{"compound": "rock-salt GaTe", "space_group": "Fm-3m", "method": "PBEsol", "cell volume per atom [Å^3/atom]": 24, "experimental value": "GaTe (C2/m): volume 29.94 Å³/atom (diffraction)"}